| Formula | Space group | Case | Method | Remark | Volume [Å³/atom] | experiment |
|---|---|---|---|---|---|---|
| Ga3AlN2P2 | Cmm2 | - | LDA | - | 14.9 | - |
| bct Si | No. 139 | under uniaxial strain of +1.5% in the [001] direction | CHGNet 0.3.0 (machine-learned potential) | - | 21.6 | unstrained Si (Fd-3m): volume = 20.02 Å³/atom (298 K, diffraction) |
| BeTe | F-43m | - | LDA | - | 21.4 | - |
| L12 HfIr3 | - | - | PBEsol | - | 15.1 | volume = 15.23 Å³/atom (diffraction) |
| CaAl2Si2O8 | P-3 | - | r2SCAN | - | 12.8 | CaAl2Si2O8 (P-1): volume = 12.86 Å³/atom (diffraction) |
| La3MnSb | No. 99 | - | r2SCAN-L | - | 28.8 | - |
| Ta2Co | No. 140 | - | r2SCAN-L | - | 15.4 | volume = 15.49 Å³/atom (diffraction) |
| Na2SrSnCl6 | R3 | - | LDA | - | 26.1 | - |
| GaAl3AsSb3 | Amm2 | at 1 GPa | N12 | - | 26.6 | - |
| Fe8Co2GaSn | No. 139 | - | HSE06 | doubtful: it relaxed to a cell whose proportions differ from the given one's by over 8% | 13.4 | - |
| chalcopyrite CuGaTe2 | - | under uniaxial strain of +3% in the [110] direction | MACE-MPA-0+D3(BJ) (machine-learned potential) | - | 27.4 | - |
| CuHg2AlSe4 | No. 121 | - | LDA | - | 24.1 | - |
| CaRh2TlSi | No. 107 | P = 5 GPa | r2SCAN+rVV10+SOC | - | 18.2 | - |
| AgMg2AlS4 | I-42m | - | PBEsol | - | 21.6 | - |
| Zr5MoSi4 | No. 83 | - | r2SCAN | - | 17.9 | - |
| NbV2 | No. 227 | - | PBEsol | - | 14.7 | - |
| half-Heusler HfIrBi | - | - | PBEsol | - | 21.6 | - |
| CaTe | No. 194 | under uniaxial strain of +0.5% in the [1-100] direction | PBEsol | - | 31.7 | unstrained CaTe (Fm-3m): volume = 31.93 Å³/atom (diffraction) |
| Ca2TlIO6 | No. 146 | - | HSE06 | - | 15.6 | - |
| YInSe2 | No. 160 | - | PET-OMAD-S (machine-learned potential) | - | 27.4 | - |
| Ta3Ru | No. 71 | - | LDA | - | 16.2 | - |
| SrCaO2 | No. 129 | (2,2) superlattice | rigid-ion Morse (force field) | - | 15.3 | - |
| zinc-blende ZnSe | No. 216 | under uniaxial strain of +0.75% in the [110] direction | PBEsol | - | 22.4 | unstrained ZnSe (F-43m): volume = 22.76 Å³/atom (diffraction) |
| LaRuCoB2 | No. 119 | - | r2SCAN | - | 14.6 | - |